DFT results

## GeHfO<sub>3</sub> (space group Amm2, no. 38)
PBE+U results
calculated band gap: 2.50 eV

## potassium niobium selenide KNbSe<sub>3</sub> (space group R3m, no. 160), at 4.5 gigapascals
WC results
calculated band gap: 0.00 eV

## Sn<sub>2</sub>S<sub>3</sub>Se (space group P3m1, no. 156), (0001) in-plane biaxial strain of +1%
LDA results
calculated band gap: 0.71 eV

## yttrium tantalum oxide YTaO<sub>4</sub> (space group P-4m2, no. 115), at 4.5 gigapascals
GW (G₀W₀@PBE) results
calculated band gap: 3.77 eV
measured: YTaO4 (phase not stated) at ambient pressure: optical gap 5.0 eV (luminescence excitation spectrum)

## iridium silicide Ir<sub>2</sub>Si (space group P6<sub>3</sub>/mmc, no. 194), at 20 gigapascals
MS2 results
calculated band gap: 0.00 eV

## WSTe, 2D slab
HSE06+D3(BJ) results
calculated band gap: 1.83 eV

## Al2ScInN4 (space group P2/m), +2.4% uniaxial strain along [001], other dimensions held
GW (G₀W₀@PBEsol) results
calculated band gap: 2.73 eV

## Al<sub>3</sub>AsSb<sub>2</sub> (space group P3m1, no. 156)
r²SCAN results
calculated band gap: 0.71 eV

## TaSbSe<sub>5</sub> (space group Pm, no. 6), at 12 gigapascals
r²SCAN results
calculated band gap: 0.00 eV

## WMoSeTe<sub>3</sub> (space group P3m1, no. 156), +1% (0001) biaxial strain, out-of-plane dimension fixed
HSE06@PBE results
remark: doubtful: the step to a band edge, which was taken from another method's bands, may not hold here
calculated band gap: 1.03 eV

## Cu<sub>2</sub>NbSbO<sub>6</sub> (space group R-3, no. 148)
PBE results
calculated band gap: 0.42 eV

## VCuI<sub>2</sub>F (space group P2/m, no. 10), fixed VCuBr<sub>2</sub>F cell
HSEsol results
calculated band gap: 1.32 eV

## cadmium mercury beryllium selenide CdHgBe<sub>3</sub>Se<sub>5</sub> (space group Imm2, no. 44), -1.2% [100] uniaxial strain
vdW-DF2 results
calculated band gap: 1.34 eV

## barium lead zirconium oxide BaPbZr<sub>2</sub>O<sub>6</sub> (space group P4/mmm, no. 123)
GW (G₀W₀@PBE) results
calculated band gap: 3.92 eV

## K<sub>4</sub>Ag<sub>2</sub>AsBi (space group Amm2, no. 38), (001) in-plane biaxial strain of +3%
PBEsol results
calculated band gap: 0.91 eV

## cubic perovskite NaNbO<sub>3</sub>
PBE+D3(BJ)-ATM results
calculated band gap: 1.68 eV
measured: optical gap 3.29 eV (cubic, powder, polymerised gel synthesis, UV-visible absorption)

## Cd8SSe7 (space group Pm)
HSE06@PBE results
calculated band gap: 1.51 eV

## pyrochlore Cd<sub>2</sub>Os<sub>2</sub>O<sub>7</sub>
WC results
calculated band gap: 0.00 eV
measured: band gap 0.08 eV (pyrochlore, resistivity)

## SnGeSi (space group P-3m1, no. 164), -1.5% [11-20] uniaxial strain
PBEsol results
calculated band gap: 0.00 eV

## lutetium tantalum oxide LuTaO<sub>4</sub> (space group P1, no. 1)
HSEsol results
calculated band gap: 4.72 eV

## strontium aluminum tantalum oxide Sr<sub>2</sub>AlTaO<sub>6</sub> (space group C2/m, no. 12), -1.5% [010] uniaxial strain
r²SCAN results
calculated band gap: 4.12 eV

## indium gallium aluminum nitride In<sub>2</sub>Ga<sub>3</sub>AlN<sub>6</sub> (space group Cm, no. 8)
HSE06@PBE results
calculated band gap: 2.04 eV

## Co<sub>2</sub>NiPt<sub>2</sub>CuAl<sub>6</sub> (space group Pmm2, no. 25)
PBEsol results
calculated band gap: 0.00 eV

## 2H-AlP
PBE0@PBE results
calculated band gap: 3.33 eV
measured: AlP (zinc blende, F-43m): band gap 2.43 eV (298 K)